Stillinger-Weber (force field) gives ordered CdS₀.₂₅Se₀.₇₅ (Pmn2₁) an atomic volume of 26.9 Å³ per atom.
PET-OMat-S (machine-learned potential) predicts that ZrTa₃Al₂ (Fmm2) has an atomic volume of 18.2 Å³ per atom.
DFT (LDA) gives CdAs₂ (P4₃2₁2) an atomic volume of 26.4 Å³ per atom.
MACE-MPA-0+D3(BJ) (machine-learned potential) gives LiInO₂ (R3̄m) an atomic volume of 10.9 Å³ per atom.
revPBE0+SOC predicts that KNaCdSnS₄ (I4̄) has an atomic volume of 28.4 Å³ per atom.
DFT-HSE06 gives Pt₂Cu₂AsPS₄ (Cm) an atomic volume of 17.0 Å³ per atom.
MS2 gives rock-salt GaTe (Fm-3m) an atomic volume of 24.0 Å³ per atom. When GaTe (C2/m) is measured, the volume is 29.94 Å³/atom (diffraction).
r²SCAN+rVV10 gives MgZrCo (Cmcm) an atomic volume of 18.2 Å³ per atom.
DFT-PBEsol gives YSc₂GaN₄ (R3m) an atomic volume of 11.5 Å³ per atom.
DFT-HSE06 predicts that In2MnZnF6 (Fm-3m) has an atomic volume of 14.9 Å³ per atom.
HISS gives Y₃C₂ (C2/m) an atomic volume of 21.5 Å³ per atom.
r²SCAN+rVV10 predicts that Cs₂FeF₅ (P4/mmm) has an atomic volume of 21.2 Å³ per atom.
PET-OMat-S (machine-learned potential) gives Au2HgSiSe4 (I-42m) an atomic volume of 26.4 Å³ per atom.
DFT-PBEsol gives AlBP₂ (Pmn2₁) an atomic volume of 15.5 Å³ per atom.
PET-OMAD-S+D3(BJ) (machine-learned potential) predicts that HfSSe (P3m1) (-1% biaxial strain in the (0001) plane) has an atomic volume of 21.0 Å³ per atom.
r²SCAN+D3(BJ) gives CsAgOsO₄ (I4̄) an atomic volume of 22.3 Å³ per atom.